Calculated properties

B1 sodium bromide by PBE0 (remark: without LO-TO splitting) → highest zone-center phonon frequency 128 cm⁻¹ [lab value: NaBr (Fm-3m): highest zone-centre phonon 135 cm⁻¹ (film, far-infrared transmission)]